Calculated properties

- tetragonal Zn₄Ag (I4/m), (110) facet, film thickness 8.7 Å: SCAN+rVV10 (remark: doubtful) density of states within about 0.2 eV of the Fermi energy 0.265 states/eV per atom
- tetragonal Ga₂Ba₃ (P4/mbm), neutral gallium-site vacancy, in the barium-rich limit, using a cell of 40 atoms: r2SCAN+SOC (remark: doubtful: it includes the strain energy of another functional's geometry) ΔEf 0.10 eV
- orthorhombic Cu₂PdLa₅ (Fmmm), neutral palladium-site vacancy, 32 atoms per supercell: r²SCAN mean outward relaxation of the nearest neighbours around the defect -0.015 Å, maximum atomic displacement in the host lattice 0.255 Å
- alpha-diarsenic triselenide, arsenic-site gallium (site 1 of 2), on 1 of 16 sublattice sites: HSE06+D3(BJ) (remark: doubtful: it includes the strain energy of another functional's geometry) substitution energy E_sub -0.38 eV
- hexagonal ordered Mg₀.₈₇₅Zn₀.₁₂₅ (P-6m2), neutral zinc antisite on the magnesium site (site 1 of 3), in the zinc-rich limit, using a cell of 48 atoms: rVV10 (remark: doubtful: it includes the strain energy of another functional's geometry) ΔEf -0.07 eV
- VNiGe (Pnma), (001) surface, 10.5 Å film: LDA (VWN) calculated bandgap 0.00 eV
- monoclinic Zn₆Mg₂S₂Te₅I (Cm), distant dopant pair: r²SCAN (remark: doubtful) calculated largest spacing between adjacent energy levels near the Fermi level 1.389 eV
- tetragonal Pd₄LaCa₃ (P4/mmm), calcium-site magnesium (next to 6 Ca and 8 Pd), on 1 of 12 sublattice sites: GGA-PBEsol substitution energy E_sub 0.24 eV
- orthorhombic ordered TaW₀.₅Mo₀.₅S₄ (Imm2), sulfur-site phosphorus (site 3 of 4), on 1 of 16 sublattice sites: rVV10 substitution energy E_sub 2.11 eV
- trigonal ordered Sn₀.₂₅Si₀.₂₅Ge₀.₅ (P3m1), neutral germanium-site vacancy (next to 1 Si and 3 Sn), 32 atoms per supercell: GGA-PBEsol mean outward relaxation of the nearest neighbours around the defect -0.487 Å, maximum atomic displacement in the host lattice 0.536 Å
- Ge2Si3 (C2/c), (001) surface, 9.3 Å film, hydrogen-capped: HSE06 calculated Eg (direct) 2.520 eV
- trigonal LaGeI (P-3m1), ultrathin sheet, layer count 1: HSE06+D3(BJ) calculated bandgap 0.00 eV
- tetragonal TiErGe (P4/nmm): r²SCAN net magnetic moment μ 1.16 Bohr magnetons per atom; vs expt.: saturation moment per atom = 2.767 μB (polycrystal, in a saturating field, 2 K, magnetisation isotherm up to 7 T)
- tetragonal AlAu₄Y₅ (P4/mmm), (101) facet, film thickness 10.5 Å: HSE06 E_vac − EF 3.57 eV
- tetragonal PdCs₂I₂Cl₄ (I4/mmm), (100) facet, film thickness 8.0 Å: HISS calculated bandgap 3.20 eV
- LaPdCuSn2 (P21/m): r²SCAN mean atomic volume 22.1 Å³/atom
- orthorhombic Pt₄Ru₄Mo₄W₃Ta (Immm): r2SCAN+SOC density of states within about 0.4 eV of the Fermi energy 0.591 states/eV per atom
- Sc6S5 (C2/m), (110) surface, 10.3 Å film: r2SCAN+D3(BJ) E_vac − EF 2.91 eV
- rhombohedral Ga₅Mg₆N (R-3c): PET-OMat-S (machine-learned potential) E_form -0.21 eV/atom
- CaNiRuGe2 (I-4m2): r²SCAN density of states within about 0.4 eV of the Fermi energy 0.397 states/eV per atom
- fergusonite lutetium orthotantalate (C2/c), tantalum-site cadmium, 25% Cd doping: r²SCAN total magnetization of the cell 3 Bohr magnetons, largest atomic spin magnetic moment 0.743 Bohr magnetons
- tetragonal PtIr₂Zr (P4/mmm), neutral platinum antisite on the iridium site, supercell size: 32 atoms, reference: pure elements: r2SCAN+rVV10+SOC (remark: doubtful: it includes the strain energy of another functional's geometry) ΔEf -0.38 eV
- trigonal Cd₃Mg₃Se₅Te (P3m1), selenium-site arsenic (site 5 of 5), on 1 of 20 sublattice sites: MACE-MPA-0 (machine-learned potential) substitution energy E_sub 1.94 eV
- hexagonal CuNi₃Y₂ (P6₃/mmc): GGA-PBEsol E_form -0.37 eV/atom
- monoclinic NbRb₃SeSTe₂ (Cm): r2SCAN+rVV10 calculated bandgap 1.68 eV
- orthorhombic MoReV₂S₈ (Pmm2): mBEEF density of states within about 0.4 eV of the Fermi energy 0.285 states/eV per atom
- trigonal ordered Hf₀.₈Ti₀.₂S₂ (P-3m1), neutral sulfur-site vacancy (site 1 of 5), supercell size: 45 atoms, reference: pure elements: r2SCAN+D3(BJ)-ATM ΔEf 4.44 eV
- orthorhombic Sn₂OFBr (Cmme), (110) facet, film thickness 7.7 Å: SevenNet-l3i5 (machine-learned potential) specific surface energy 0.15 J m-2
- double perovskite La₂MgGeO₆: HSE06 calculated largest spacing between adjacent energy levels near the Fermi level 6.106 eV, calculated gap between the highest occupied and lowest unoccupied levels 6.106 eV
- trigonal Pt₃HfSe₅Te₃ (P3m1): LDA density of states within about 0.4 eV of the Fermi energy 0.319 states/eV per atom
- orthorhombic Co₃Fe₂Mn (Cmmm), (010) facet, film thickness 8.0 Å: GGA-PBEsol E_vac − EF 5.00 eV
- Mg2SiO4 (P-3m1), Pd substituting for Mg (site 1 of 2), 1 in 8: LAK (remark: doubtful) calculated largest spacing between adjacent energy levels near the Fermi level 1.777 eV; vs expt.: undoped Mg2SiO4 (forsterite, Pnma): band gap = 8.7 eV (300 K, normal-incidence specular reflectance)